Computed values

At the MGGAC level, Cu6SnO8 in Fm-3m (at 6 GPa) shows a density of states within about 0.4 eV of the Fermi level of 0.423 states/eV per atom. At the GGA-PBEsol level, AgZrGe in I4/mmm, no. 139 (in the unit cell of ZrCuGe) shows a density of states within about 0.2 eV of the Fermi level of 0.258 states/eV per atom. According to r²SCAN+D3(BJ), CSe2 in Cmce, no. 64 (at 3 gigapascals) has a volume of 23.3 Å³/atom. According to r2SCAN meta-GGA, TiCdSeO6 in P-31c, no. 163 has a hole mass (harmonic mean over directions) of 1.544 m_e. According to r2SCAN meta-GGA, In3Al3N2As4 in P3m1 has a volume of 21.0 Å³/atom. At the GGA-PBEsol level, Mn2FeCoC4 in I-4 (-2.4% uniaxial strain along [001]) shows a volume of 9.4 Å³/atom. At the HSE06 hybrid DFT level, scheelite VScO4 shows a volume of 10.4 Å³/atom. In experiments on VScO4 (I41/amd), the volume is 11.79 Å³/atom (296 K, diffraction). At the HSE06 hybrid DFT level, Ga5Fe in I4/mcm, no. 140 shows a density of states within about 0.4 eV of the Fermi level of 0.333 states/eV per atom, a spin polarisation near the Fermi level of -32.37 % and a largest spin moment on one atom of 2.714 μB. According to AM05, Sc3S4 in C2/m, no. 12 (under biaxial strain of -2.25% in the (010) plane) has a density of states within about 0.2 eV of the Fermi level of 0.289 states/eV per atom. According to GGA-PBEsol, TiNi in P31m, no. 157 has a volume of 13.0 Å³/atom. In experiments on TiNi (P21/m), the volume is 13.64 Å³/atom (diffraction). At the LAK level, Al2ScB6 in P6/mmm, no. 191 shows a density of states within about 0.2 eV of the Fermi level of 0.168 states/eV per atom. According to optB86b-vdW, SnOs2Zr in Fm-3m, no. 225 has a computed smallest direct gap of 0.420 eV.